Calculated properties

Sn4Mg3CdO8, sheet by PBEsol (remark: doubtful) => ionization energy 5.44 eV
rhombohedral NiO₈ICl (R3), isolated sheet, layer count 1 by rVV10 (remark: doubtful) => ionization energy 8.20 eV
In2CS (P3m1), (11-20) surface, 7.6 Å film by PBE => ionization energy 4.80 eV
gallium(III) selenide (Ga₂Se₃), (010)-oriented film, thickness of about 12 Å, with substitution of the outermost Se by Te by HSE06@PBE => ionization energy 5.64 eV
trigonal InAlSb₂(11-20) (P3m1), 4.5 Å thick film by revPBE => ionization energy 4.95 eV
monoclinic HfSSe (Cm), isolated sheet, layer count 1 by PBE => ionization energy 5.94 eV
orthorhombic LaVN₂F₂(110) (Imma), 10.7 Å thick film by PBE => ionization energy 5.44 eV
beta-silicon nitride(0001), 7.3 Å thick film by PBE+D3 => ionization energy 5.77 eV
β-gallium(III) oxide(100) (C2/m), 11.9 Å thick film by PBE0@PBE => ionization energy 8.78 eV
tetragonal zirconium dioxide (ZrO₂) (P4₂/nmc), (101) face, 8.8 Å thick film by r2SCAN+D3(BJ) => ionization energy 7.07 eV
monoclinic WMoTe₄ (Cm), isolated sheet, 2L by HSEsol (remark: doubtful) => ionization energy 5.14 eV
B2 cesium bromide(110), 15.0 Å thick film by LDA+SOC => ionization energy 5.33 eV; vs experiment: CsBr (Pm-3m): ionisation energy = 7.29 eV (photoelectric threshold)
monoclinic LaCu₂InO₄(010) (C2/m), 9.1 Å thick film by r2SCAN => ionization energy 4.00 eV
monoclinic In₃GaP₄(010) (Cm), 10.2 Å thick film by HSE06 => ionization energy 5.64 eV
orthorhombic GeSiO₄(010) (Cmmm), 9.2 Å thick film by PBE => ionization energy 7.68 eV
titanium dioxide-II(001), 7.3 Å thick film by r2SCAN => ionization energy 6.96 eV; vs experiment: TiO2 (P42/mnm): ionisation energy = 7.36 eV (single crystal, (001) face, photoelectron spectroscopy)
Sr2ZrTiO6 (I4/m), (100) surface, 5.6 Å film by r2SCAN+D3(BJ) => ionization energy 5.65 eV
monoclinic HgZn₃S₄(010) (Cm), 3.9 Å thick film by PBEsol => ionization energy 6.18 eV
monoclinic AlNbAs₂Br₂ (Pm), isolated sheet, 2L by PBE+D3(BJ) (remark: doubtful) => ionization energy 5.33 eV
rhombohedral gallium(II) sulfide (GaS) (R-3m), isolated sheet, 2L by PBE0@PBE => ionization energy 6.79 eV; vs experiment: GaS (P63/mmc): ionisation energy = 6.5 eV
orthorhombic germanium monosulfide (Pnma), isolated sheet, 2L by rev-vdW-DF2 => ionization energy 5.09 eV; vs experiment: GeS (orthorhombic (GeS-type, Pnma)): ionisation energy = 5.7 eV (photoemission)
CdZnSe2 (Pmc21), (010) surface, 7.2 Å film by LDA => ionization energy 5.67 eV
orthorhombic PbCd₄Se₅(100) (Imm2), 6.6 Å thick film by optB88-vdW => ionization energy 5.32 eV
monoclinic Pb₃Se₂Te(010) (P2₁/m), 8.8 Å thick film by r2SCAN => ionization energy 4.89 eV
β-TaNO (P21/c), (001) surface, 5.2 Å film by PBE => ionization energy 6.41 eV
rock-salt RbCl (Fm-3m), (001) surface, 16.3 Å film by PBE+D3 => ionization energy 6.03 eV
zircon-type hafnium silicate(110), 9.4 Å thick film by PBE => ionization energy 7.88 eV
Bi₄Sb₄Se₇STe₄, isolated sheet by r2SCAN (remark: doubtful) => ionization energy 5.85 eV
trigonal B₄N₂PAs(11-20) (P3m1), 7.4 Å thick film by LDA (remark: doubtful: the cells may differ in a second way, such as a distortion that only some of them made, so their differences needn't come from the stated change) => ionization energy 4.74 eV
Mg2SSe (R3m), (11-20) surface, 14.2 Å film by LDA => ionization energy 6.39 eV
stishovite (SiO2) (P42/mnm), (110) surface, 11.9 Å film by PBE => ionization energy 7.95 eV; vs experiment: SiO2 (amorphous): ionisation energy = 9.4 eV
wurtzite GaN (P63mc), (10-10) surface, 5.5 Å film by vdW-DF-cx => ionization energy 5.74 eV; vs experiment: GaN (P63mc): ionisation energy = 7.5 eV (p-type; sum of electron affinity and band gap)